Simulation summary

Al4PAs2Sb in R3m; GGA-PBEsol (remark: doubtful); mean electronic dielectric constant ε∞: 10.00; directionally averaged long-wavelength refractive index: 3.163
ZrSSe in P3m1, keeping the SnSSe lattice; PBE+D3(BJ) (remark: doubtful); mean electronic dielectric constant ε∞: 11.54
lithium indium sulfide (LiInS2) in P3m1; GGA-PBEsol (remark: doubtful); mean electronic dielectric constant ε∞: 5.462; directionally averaged long-wavelength refractive index: 2.337; vs measured: LiInS2 (Pna21): refractive index 2.1288 (at 1064 nm, least principal value, 293 K)
vacancy-ordered double perovskite cesium hexachloroplumbate(IV) in Fm-3m, 6 GPa; GGA-PBE (remark: doubtful); mean electronic dielectric constant ε∞: 4.267; directionally averaged long-wavelength refractive index: 2.066
Ca3ZnO4 in Pm-3m; GGA-PBEsol (remark: doubtful); mean electronic dielectric constant ε∞: 4.866; directionally averaged long-wavelength refractive index: 2.206
trigonal selenium, (0001) plane strained biaxially by +2.4%, remaining dimensions unchanged; PBE+D3(BJ) (remark: doubtful); mean electronic dielectric constant ε∞: 17.61; directionally averaged long-wavelength refractive index: 4.197; vs measured: unstrained Se (P3121): electronic permittivity 13.3 (along c, 298 K, crystalline), refractive index 2.79 (single crystal, at 1060 nm, in the basal plane, 293 K)
CsPbIF2 in P4/mmm; GGA-PBE (remark: doubtful); mean electronic dielectric constant ε∞: 3.551; directionally averaged long-wavelength refractive index: 1.884
zinc rhodium oxide spinel; GGA-PBE (remark: doubtful); mean electronic dielectric constant ε∞: 8.919; directionally averaged long-wavelength refractive index: 2.986
mercury indium sulfide (HgIn2S4) in P-42m; GGA-PBE (remark: doubtful); mean electronic dielectric constant ε∞: 6.788; directionally averaged long-wavelength refractive index: 2.605
Sc3GaN4 in C2/m, on the lattice of Sc3InN4; GGA-PBEsol (remark: doubtful); mean electronic dielectric constant ε∞: 10.27
CdZn4S3Se2 in R3m; GGA-PBEsol (remark: doubtful); mean electronic dielectric constant ε∞: 6.661; directionally averaged long-wavelength refractive index: 2.581
ScInN2 in R-3m, (0001) biaxial strain, ε = -1.6%; r²SCAN; mean electronic dielectric constant ε∞: 7.953
stishovite (silicon dioxide), +3% uniaxial deformation along [100]; PBE+D2; mean electronic dielectric constant ε∞: 3.462; vs measured: unstrained SiO2 (α-quartz, P3121): electronic permittivity 2.4
SnGeO4 in Cmmm, (001) biaxial strain, ε = +1%; GGA-PBEsol (remark: doubtful); mean electronic dielectric constant ε∞: 4.710
KSr2AsCl2 in P-6m2; GGA-PBEsol (remark: doubtful); mean electronic dielectric constant ε∞: 5.364; directionally averaged long-wavelength refractive index: 2.316
YGaN2 in Pmc21; GGA-PBEsol (remark: doubtful); mean electronic dielectric constant ε∞: 6.867; directionally averaged long-wavelength refractive index: 2.621